Computed values

According to SevenNet-0 (machine-learned potential), Cs5RbI6 in P-3m1 has an elastic constant C44 of 6.88 GPa.
According to rev-vdW-DF2, Li in Im-3m has an elastic constant C44 of 11.58 GPa and a Poisson's ratio (Hill average) of 0.330. When Li (Im-3m) is measured, the C44 is 8.78 GPa (bcc, single crystal, 298 K) and the Poisson's ratio is 0.359 (bcc).
At the DFT (PBE) level, Li2S in Fm-3m (in the Li2Se lattice) shows an elastic constant C44 of 20.44 GPa, a Poisson's ratio (Hill average) of 0.097, a longitudinal speed of sound in a polycrystal of 6.124 km/s, a transverse speed of sound in a polycrystal of 4.091 km/s and an elastic Debye temperature of 507.3 K.
At the MACE-MPA-0 (machine-learned potential) level, Nb4TiC2N3 in P-6m2 shows an elastic constant C44 of 65.86 GPa, a Poisson's ratio (Hill average) of 0.350, a longitudinal speed of sound in a polycrystal of 8.223 km/s, a transverse speed of sound in a polycrystal of 3.946 km/s and an elastic Debye temperature of 592.6 K.
At the SevenNet-l3i5 (machine-learned potential) level, TiCo6Si6 in P6/mmm shows an elastic constant C44 of 80.81 GPa, a Poisson's ratio (Hill average) of 0.317, a longitudinal speed of sound in a polycrystal of 7.305 km/s, a transverse speed of sound in a polycrystal of 3.781 km/s and an elastic Debye temperature of 554.0 K.
At the DFT (PBE) level, HfNiSi in F-43m shows an elastic constant C44 of 87.27 GPa, a Poisson's ratio (Hill average) of 0.260, a longitudinal speed of sound in a polycrystal of 5.409 km/s, a transverse speed of sound in a polycrystal of 3.083 km/s and an elastic Debye temperature of 403.0 K.
According to GFN1-xTB (tight binding), Ga5BAs6 in P3m1 has an elastic constant C44 of 28.15 GPa, a Poisson's ratio (Hill average) of 0.309, a Vickers hardness (empirical estimate) of 4.333 GPa, a longitudinal speed of sound in a polycrystal of 4.532 km/s, a transverse speed of sound in a polycrystal of 2.383 km/s and an elastic Debye temperature of 282.5 K.
At the MACE-MPA-0 (machine-learned potential) level, ordered In0.5Sc0.5N in P3m1 shows an elastic constant C44 of 83.74 GPa, a Poisson's ratio (Hill average) of 0.250, a longitudinal speed of sound in a polycrystal of 6.927 km/s, a transverse speed of sound in a polycrystal of 3.999 km/s and an elastic Debye temperature of 573.3 K.
According to SevenNet-l3i5 (machine-learned potential), Sr2MnAlO6 in P4/mmm has an elastic constant C44 of 82.15 GPa.
According to PET-OMat-S (machine-learned potential), TiNbO4 in I4_1md has an elastic constant C44 of 88.92 GPa, a Poisson's ratio (Hill average) of 0.321, a longitudinal speed of sound in a polycrystal of 7.887 km/s, a transverse speed of sound in a polycrystal of 4.049 km/s and an elastic Debye temperature of 597.2 K.
At the MACE-MPA-0 (machine-learned potential) level, AgCu2Sn in P3m1 shows an elastic constant C44 of 16.57 GPa, a Poisson's ratio (Hill average) of 0.418, a longitudinal speed of sound in a polycrystal of 3.217 km/s, a transverse speed of sound in a polycrystal of 1.208 km/s and an elastic Debye temperature of 157.2 K.
According to PET-OMAD-S (machine-learned potential), Pt2LiZn in P4/mmm has an elastic constant C44 of 84.59 GPa, a Poisson's ratio (Hill average) of 0.329, a longitudinal speed of sound in a polycrystal of 3.932 km/s, a transverse speed of sound in a polycrystal of 1.985 km/s and an elastic Debye temperature of 280.9 K.
At the PET-OMat-S+D3(BJ) (machine-learned potential) level, α-Mg3Bi2 shows an elastic constant C44 of 17.64 GPa, a Poisson's ratio (Hill average) of 0.351, a longitudinal speed of sound in a polycrystal of 3.290 km/s, a transverse speed of sound in a polycrystal of 1.577 km/s and an elastic Debye temperature of 175.4 K. Measurements on it find a longitudinal speed of sound of 3.12 km/s (polycrystal, resonant ultrasound spectroscopy), a transverse speed of sound of 1.522 km/s (polycrystal, resonant ultrasound spectroscopy) and a Debye temperature of 175 K (single crystal, calorimetric, T^3 term of low-temperature heat capacity).
According to MACE-MPA-0 (machine-learned potential), ZrSi5C4Ge2 in R3 has an elastic constant C44 of 47.12 GPa, a Poisson's ratio (Hill average) of 0.309, a longitudinal speed of sound in a polycrystal of 6.656 km/s, a transverse speed of sound in a polycrystal of 3.501 km/s and an elastic Debye temperature of 483.1 K.
According to MACE-MPA-0 (machine-learned potential), Co2RuNi in P-6m2 (remark: not the ground state) has an elastic constant C44 of 95.43 GPa, a Poisson's ratio (Hill average) of 0.283, a longitudinal speed of sound in a polycrystal of 6.071 km/s, a transverse speed of sound in a polycrystal of 3.341 km/s and an elastic Debye temperature of 486.6 K.
At the SevenNet-0 (machine-learned potential) level, Cd4SSe2Te in P3m1 shows an elastic constant C44 of 10.46 GPa, a Poisson's ratio (Hill average) of 0.375, a longitudinal speed of sound in a polycrystal of 3.300 km/s, a transverse speed of sound in a polycrystal of 1.477 km/s and an elastic Debye temperature of 158.7 K.
According to PET-MAD-S 1.6 (machine-learned potential), BaPd2PSb in P4mm has an elastic constant C44 of 24.34 GPa.
According to PET-OMAD-S (machine-learned potential), AuCuSn2 in P-3m1 has an elastic constant C44 of 36.41 GPa.
According to PET-MAD-S 1.6 (machine-learned potential), ordered PbSi1.5Ge2.5 in I-4m2 has an elastic constant C44 of 38.46 GPa, a Poisson's ratio (Hill average) of 0.281, a longitudinal speed of sound in a polycrystal of 4.266 km/s, a transverse speed of sound in a polycrystal of 2.356 km/s and an elastic Debye temperature of 266.5 K.
At the GFN1-xTB (tight binding) level, InGaAlAs3 in P3m1 shows an elastic constant C44 of 12.63 GPa, a Poisson's ratio (Hill average) of 0.367, a Vickers hardness (empirical estimate) of 2.659 GPa, a longitudinal speed of sound in a polycrystal of 4.072 km/s, a transverse speed of sound in a polycrystal of 1.865 km/s and an elastic Debye temperature of 217.4 K.
According to PET-OMat-S (machine-learned potential), CrRuPt2Cd2 in R3m has an elastic constant C44 of 15.97 GPa.
At the PET-MAD-S 1.6 (machine-learned potential) level, HfMoN2 in P-3m1 shows an elastic constant C44 of 202.6 GPa, a Poisson's ratio (Hill average) of 0.262, a longitudinal speed of sound in a polycrystal of 6.405 km/s, a transverse speed of sound in a polycrystal of 3.640 km/s and an elastic Debye temperature of 540.5 K.
According to PET-OMat-S (machine-learned potential), ScWC2 in P6_3/mmc has an elastic constant C44 of 138.2 GPa, a Poisson's ratio (Hill average) of 0.224, a longitudinal speed of sound in a polycrystal of 6.856 km/s, a transverse speed of sound in a polycrystal of 4.087 km/s and an elastic Debye temperature of 602.1 K.
At the Stillinger-Weber (force field) level, Cd5ZnS5Se in P3m1 shows an elastic constant C44 of 35.15 GPa, a Poisson's ratio (Hill average) of 0.253, a longitudinal speed of sound in a polycrystal of 4.888 km/s, a transverse speed of sound in a polycrystal of 2.811 km/s and an elastic Debye temperature of 320.8 K.
According to DFT (PBEsol), Sn in I4/mmm (remark: doubtful) has an elastic constant C44 of 18.59 GPa, a Poisson's ratio (Hill average) of 0.301, a Vickers hardness (empirical estimate) of 2.656 GPa, a longitudinal speed of sound in a polycrystal of 3.402 km/s, a transverse speed of sound in a polycrystal of 1.816 km/s and an elastic Debye temperature of 181.3 K. Experiment gives Sn (I41/amd) a Poisson's ratio of 0.34 (polycrystal, rolled), a Knoop hardness of 7.1 kgf/mm², or 0.0696 GPa (100 g load, mechanically polished), a longitudinal speed of sound of 3.3 km/s (isotropic) and a transverse speed of sound of 1.67 km/s (293 K, isotropic solid). Experiment gives Sn (phase not stated) a Debye temperature of 195 K (calorimetric, low temperature).
According to EAM (force field), FeCoPtNi in P4mm has an elastic constant C44 of 121.4 GPa and a Poisson's ratio (Hill average) of 0.356.
At the PET-OMat-S (machine-learned potential) level, PbSnS2 in R-3m shows an elastic constant C44 of 42.79 GPa.
At the SevenNet-l3i5 (machine-learned potential) level, CdSnSb2 in R3m shows an elastic constant C44 of 4.90 GPa.
According to PET-OMat-S (machine-learned potential), TlGa2As3 in I-4m2 has an elastic constant C44 of 37.15 GPa.
According to PET-OMAD-S (machine-learned potential), LaAgPbSb in P4/nmm has an elastic constant C44 of 12.37 GPa, a Poisson's ratio (Hill average) of 0.362, a longitudinal speed of sound in a polycrystal of 2.980 km/s, a transverse speed of sound in a polycrystal of 1.387 km/s and an elastic Debye temperature of 157.0 K.
According to MACE-MPA-0 (machine-learned potential), Co3Ti2Si4 in P-3m1 has an elastic constant C44 of 59.11 GPa, a Poisson's ratio (Hill average) of 0.347, a longitudinal speed of sound in a polycrystal of 6.676 km/s, a transverse speed of sound in a polycrystal of 3.233 km/s and an elastic Debye temperature of 448.4 K.
According to vdW-DF-C09, Cs2HgSe in Fm-3m has an elastic constant C44 of 20.84 GPa, a Poisson's ratio (Hill average) of 0.310, a longitudinal speed of sound in a polycrystal of 2.493 km/s, a transverse speed of sound in a polycrystal of 1.309 km/s and an elastic Debye temperature of 132.0 K.